{"compound": "V3Mo3N4", "space_group": "P4mm", "method": "PET-OMat-S (machine-learned potential)", "Hill shear modulus [GPa]": 118.6, "E_VRH [GPa]": 311.6, "C11 [GPa]": 454.2, "C12 [GPa]": 243.1, "C13 [GPa]": 163.3, "C33 [GPa]": 460.9}
{"compound": "molybdenum cobalt phosphide Mo2CoP", "space_group": "Amm2", "method": "r²SCAN", "enthalpy of formation [eV/atom]": -0.24}
{"compound": "magnesium zinc sulfide Mg2Zn5S7", "space_group": "R3m", "system": "cell parameters taken from Mg2Cd5S7", "method": "HSE", "remark": "without LO-TO splitting", "top zone-centre optical mode [cm-1]": 344}
{"compound": "Ti4CN3", "space_group": "Pmmm", "method": "r²SCAN+SOC", "volume per atom [Å3/atom]": 9.6}
{"compound": "indium gallium aluminum nitride InGaAlN3", "space_group": "Cm", "method": "r²SCAN", "remark": "doubtful", "harmonic mean of the directional hole effective masses [m₀]": 0.465}
{"compound": "gallium aluminum phosphide Ga2AlP3", "space_group": "P63mc", "method": "PET-OMat-S (machine-learned potential)", "volume per atom [Å3/atom]": 20.9}
{"compound": "Ga5PAs3Sb", "space_group": "Imm2", "method": "PET-OMAD-S (machine-learned potential)", "elastic Debye temperature θD [K]": 305.1}
{"compound": "Mg2C", "space_group": "Fm-3m", "method": "SevenNet-0+D3(BJ) (machine-learned potential)", "lowest q = 0 optical phonon frequency ν_opt (minus sign if imaginary) [cm-1]": 353.9}
{"compound": "kesterite Cu2ZnSnSe4", "space_group": "I-4", "system": "-3% uniaxial strain along [001], other dimensions held", "experiment": "unstrained Cu2ZnSnSe4 (kesterite, I-4): band gap 1.0 eV (approximate value)", "method": "r²SCAN+D3(BJ)", "theoretical bandgap [eV]": 0.15}
{"compound": "manganese diboride", "space_group": "P63/mmc", "system": "cell parameters taken from WB2", "experiment": "unstrained MnB2 (P6/mmm): ordered moment 2.6 μB (for Mn, by neutron diffraction)", "method": "r²SCAN", "DOS within ~0.4 eV of EF [states/eV per atom]": 0.329, "electron spin polarization in an energy window around EF [%]": -22.76, "maximum atom-resolved spin moment [μ_B]": 2.980}
{"compound": "WRuNi2 intermetallic", "space_group": "I-4m2", "method": "HSE", "enthalpy of formation [eV/atom]": 0.03}
{"compound": "GaBP2", "space_group": "P3m1", "method": "HLE17", "harmonic mean of the directional hole effective masses [m₀]": 0.357}